At the SevenNet-0 (machine-learned potential) level, Tl3CO3F (space group P63/m) shows a volume of 20 Å³ per atom. Experimentally, Tl3CO3F (P21/m) has a volume of 18.27 Å³/atom (diffraction).
According to AM05, HfIr (space group Pmma) (remark: without LO-TO splitting) has a top optical phonon of 165 cm⁻¹.
At the HSE06 hybrid DFT level, cubic Na3Sb (space group Fm-3m) (+0.5% uniaxial strain along [001]) shows a theoretical smallest direct gap of 1.084 eV, an energy relative to the unstrained cell of -0.035 meV/atom and a uniaxial stress, positive in tension of 0.051 GPa. Experimentally, Na3Sb (hexagonal, Na3As type, P63/mmc) has a band gap of 1.1 eV (n-type).
According to rMS-RPBEl, TaAuNi₂ (space group I4/mmm) has a volume of 14 Å³ per atom.